First-principles data

crystal	symmetry	case	method	result	experimental value
NbWTe4 (niobium tungsten telluride)	P-6m2	-2% (0001) biaxial strain	rev-vdW-DF2	lattice parameter a 3.541 Å; cell length c 14.13 Å; mass density 8.520 g/cm^3; average distance from each atom to its closest neighbor 2.766 Å; shortest W–X distance (X in the first shell) 2.743 Å; longest W bond length in the first coordination shell 2.743 Å	-
BiSb3SeTe5	Cm	-1.5% biaxial strain in the (100) plane	PBE+D3(BJ)	lattice parameter a 20.30 Å; b-axis lattice constant 4.192 Å; cell length c 7.260 Å; mass density 6.993 g/cm^3; average distance from each atom to its closest neighbor 2.997 Å; shortest Bi–X distance (X in the first shell) 3.054 Å	-
intermetallic WMoCuAl5	P4/mmm	+1.6% (001) biaxial strain	PBE	lattice parameter a 3.835 Å; cell length c 8.229 Å; mass density 6.562 g/cm^3; average distance from each atom to its closest neighbor 2.712 Å; shortest W–X distance (X in the first shell) 2.712 Å; longest W bond length in the first coordination shell 2.743 Å	-
WReO6 (tungsten rhenium oxide)	P4/mmm	-	PBEsol	lattice parameter a 3.787 Å; cell length c 7.577 Å; mass density 7.122 g/cm^3; average distance from each atom to its closest neighbor 1.886 Å; shortest W–X distance (X in the first shell) 1.893 Å; longest W bond length in the first coordination shell 1.915 Å	-
Mn3SnN (manganese tin nitride)	R-3m	under 4 GPa pressure	PBE	lattice parameter a 5.494 Å; cell length c 6.988 Å; mass density 8.113 g/cm^3; average distance from each atom to its closest neighbor 2.124 Å; shortest N–X distance (X in the first shell) 1.968 Å; longest N bond length in the first coordination shell 1.968 Å	-
ordered InSe0.5S0.5	-	atomically thin sheet	PBE	lattice parameter a 3.988 Å; average distance from each atom to its closest neighbor 2.611 Å; height difference Δz between the highest and lowest atoms 5.274 Å; shortest In–X distance (X in the first shell) 2.567 Å; longest In bond length in the first coordination shell 2.817 Å	-
Sc2Ni2Sn	P4/mbm	-1.5% uniaxial strain along [001]	PBE	lattice parameter a 7.153 Å; cell length c 3.352 Å; mass density 6.313 g/cm^3; average distance from each atom to its closest neighbor 2.635 Å; shortest Sc–X distance (X in the first shell) 2.680 Å; longest Sc bond length in the first coordination shell 2.706 Å	unstrained Sc2Ni2Sn (P4/mbm): a = 7.093, c = 3.38 Å (diffraction)
ReMoSe4 (rhenium molybdenum selenide)	Pmma	under 2 GPa pressure	rVV10	lattice parameter a 12.89 Å; b-axis lattice constant 3.272 Å; cell length c 5.782 Å; mass density 8.143 g/cm^3; average distance from each atom to its closest neighbor 2.545 Å; average nearest-neighbor distance at the 6-coordinate Re site 2.552 Å	-
InCuO (indium copper oxide)	Cmme	-	PBEsol	lattice parameter a 5.946 Å; mass density 6.322 g/cm^3; average distance from each atom to its closest neighbor 1.992 Å	-
intermetallic TiTaNbCo9	Amm2	-	PBE	lattice parameter a 3.630 Å; b-axis lattice constant 5.135 Å; cell length c 15.41 Å; mass density 9.854 g/cm^3; average distance from each atom to its closest neighbor 2.548 Å; shortest Ti–X distance (X in the first shell) 2.548 Å	-
Cu5Co3	P-6m2	at 12 GPa	PBE	lattice parameter a 3.946 Å; cell length c 6.939 Å; mass density 8.775 g/cm^3; average distance from each atom to its closest neighbor 2.271 Å; shortest Co–X distance (X in the first shell) 2.236 Å; longest Co bond length in the first coordination shell 2.564 Å	-
Sr2TiRuO6	P4/mbm	-2% biaxial strain in the (001) plane	PBE	lattice parameter a 5.439 Å; cell length c 8.101 Å; mass density 5.822 g/cm^3; average distance from each atom to its closest neighbor 2.085 Å; shortest Ru–X distance (X in the first shell) 1.961 Å; longest Ru bond length in the first coordination shell 2.055 Å	-
SbSe4V	-	atomically thin sheet	PBE	lattice parameter a 3.612 Å; b-axis lattice constant 6.694 Å; average distance from each atom to its closest neighbor 2.569 Å; height difference Δz between the highest and lowest atoms 3.111 Å	-
intermetallic SrCu2Ga	R-3m	-	r2SCAN	lattice parameter a 4.247 Å; cell length c 15.95 Å; mass density 5.687 g/cm^3; average distance from each atom to its closest neighbor 2.608 Å; shortest Cu–X distance (X in the first shell) 2.476 Å; longest Cu bond length in the first coordination shell 2.547 Å	a = 4.271, c = 15.925 Å (diffraction)
tetragonal barium metatitanate	P4mm	+1% (001) biaxial strain	PBEsol	lattice parameter a 3.999 Å; cell length c 3.991 Å; mass density 6.068 g/cm^3; average distance from each atom to its closest neighbor 2.101 Å; shortest Ti–X distance (X in the first shell) 1.859 Å; longest Ti bond length in the first coordination shell 2.132 Å	unstrained BaTiO3 (P4mm): density = 6.017 g/cm³; unstrained BaTiO3 (ferroelectric tetragonal perovskite, P4mm): a = 3.992, c = 4.036 Å (300 K)
ordered Hf0.75Zr0.25O2	Amm2	-	r2SCAN	lattice parameter a 3.572 Å; b-axis lattice constant 7.141 Å; cell length c 10.37 Å; mass density 9.472 g/cm^3; average distance from each atom to its closest neighbor 2.056 Å	-
intermetallic Ba3LaBi2	Immm	-	PBEsol	lattice parameter a 4.961 Å; b-axis lattice constant 5.244 Å; cell length c 18.62 Å; mass density 6.643 g/cm^3; average distance from each atom to its closest neighbor 3.516 Å	-
C2Rh6ScSe2	Pm	+2% (010) biaxial strain	PBEsol	lattice parameter a 7.274 Å; b-axis lattice constant 3.117 Å; cell length c 7.321 Å; mass density 8.992 g/cm^3; average distance from each atom to its closest neighbor 2.133 Å; shortest Sc–X distance (X in the first shell) 2.440 Å	-
orthorhombic copper diselenide	-	+0.8% (001) biaxial strain	PBEsol	lattice parameter a 5.014 Å; b-axis lattice constant 6.161 Å; cell length c 3.690 Å; mass density 6.454 g/cm^3; average distance from each atom to its closest neighbor 2.419 Å; shortest Se–X distance (X in the first shell) 2.367 Å	CuSe2 (Pnnm): a = 5.103, b = 6.292, c = 3.812 Å (diffraction, on the paper's own axes)
ordered In0.5Ga0.5AlO3	R3	uniaxially strained by -1.5% along [11-20]	PBEsol	lattice parameter a 5.025 Å; cell length c 13.38 Å; mass density 5.754 g/cm^3; average distance from each atom to its closest neighbor 1.902 Å; shortest Al–X distance (X in the first shell) 1.858 Å; longest Al bond length in the first coordination shell 2.003 Å	-
GeSi2O6	C222	-1.5% biaxial strain in the (001) plane	PBEsol	lattice parameter a 5.066 Å; b-axis lattice constant 8.913 Å; cell length c 5.773 Å; mass density 2.864 g/cm^3; average distance from each atom to its closest neighbor 1.627 Å; lattice strain perpendicular to the (001) planes 1.841 %	-
tetragonal germanium disulphide	I-42d	-1% (110) biaxial strain	PBEsol	lattice parameter a 5.572 Å; cell length c 8.947 Å; mass density 3.271 g/cm^3; average distance from each atom to its closest neighbor 2.234 Å; shortest S–X distance (X in the first shell) 2.234 Å; longest S bond length in the first coordination shell 2.235 Å	unstrained GeS2 (II, I-42d): a = 5.48, c = 9.14 Å; unstrained GeS2 (orthorhombic, Fdd2): density = 2.94 g/cm³ (287 K)
scandium orthoniobate	Cmmm	+1.2% (010) biaxial strain	PBE	lattice parameter a 6.774 Å; b-axis lattice constant 6.867 Å; cell length c 3.166 Å; mass density 4.552 g/cm^3; average distance from each atom to its closest neighbor 2.020 Å; shortest Nb–X distance (X in the first shell) 1.978 Å	-
SrZrSi2 (strontium zirconium silicide)	Amm2	-	PBEsol	lattice parameter a 3.770 Å; b-axis lattice constant 4.046 Å; cell length c 11.48 Å; mass density 4.457 g/cm^3; average distance from each atom to its closest neighbor 2.664 Å; shortest Zr–X distance (X in the first shell) 2.796 Å	-
hexagonal vanadium disilicide	-	+1% (0001) biaxial strain	PBEsol	lattice parameter a 4.571 Å; cell length c 6.299 Å; mass density 4.681 g/cm^3; average distance from each atom to its closest neighbor 2.472 Å; shortest V–X distance (X in the first shell) 2.488 Å; longest V bond length in the first coordination shell 2.668 Å	unstrained VSi2 (C40, P6222): density = 4.63 g/cm³; unstrained VSi2 (P6222): a = 4.571, c = 6.372 Å
beta-Y2Si2O7	C2/m	-	PBEsol	lattice parameter a 6.855 Å; b-axis lattice constant 8.965 Å; cell length c 4.736 Å; mass density 4.034 g/cm^3; average distance from each atom to its closest neighbor 1.744 Å; interaxial angle β in the conventional cell 101.8 deg	a = 6.9, b = 8.98, c = 4.72 Å (on the paper's own axes), density = 4.05 g/cm³ (keiviite, monoclinic, thortveitite group)
ordered PbHf0.5Zr0.5O3	P4mm	+0.8% (110) biaxial strain	r2SCAN	lattice parameter a 5.843 Å; cell length c 4.260 Å; mass density 8.908 g/cm^3; average distance from each atom to its closest neighbor 2.133 Å; shortest Hf–X distance (X in the first shell) 1.976 Å; longest Hf bond length in the first coordination shell 2.284 Å	-
hexagonal CoGeMn	-	+2.4% (0001) biaxial strain	PBE	lattice parameter a 4.178 Å; cell length c 5.064 Å; mass density 8.091 g/cm^3; average distance from each atom to its closest neighbor 2.452 Å; shortest Mn–X distance (X in the first shell) 2.532 Å; longest Mn bond length in the first coordination shell 2.724 Å	CoGeMn (hexagonal Ni2In-type, P63/mmc): a = 4.087, c = 5.316 Å (X-ray diffraction)
ordered MoVS3.5Te0.5	P3m1	+2% (0001) biaxial strain	PBE+D3(BJ)	lattice parameter a 3.253 Å; cell length c 23.66 Å; mass density 4.946 g/cm^3; average distance from each atom to its closest neighbor 2.415 Å; shortest Mo–X distance (X in the first shell) 2.389 Å; longest Mo bond length in the first coordination shell 2.423 Å	-
TaNb5N6 (tantalum niobium nitride)	P-62m	-	PBEsol	lattice parameter a 5.118 Å; cell length c 5.514 Å; mass density 9.684 g/cm^3; average distance from each atom to its closest neighbor 2.186 Å; shortest Ta–X distance (X in the first shell) 2.180 Å; longest Ta bond length in the first coordination shell 2.180 Å	-
HoFe3Si7	R-3c	-	PBE	lattice parameter a 7.341 Å; cell length c 19.13 Å	-
Al4B3P7	Cm	-	PBE	lattice parameter a 15.92 Å; b-axis lattice constant 3.553 Å; cell length c 8.857 Å; mass density 2.563 g/cm^3; average distance from each atom to its closest neighbor 2.115 Å; interaxial angle β in the conventional cell 112.5 deg	-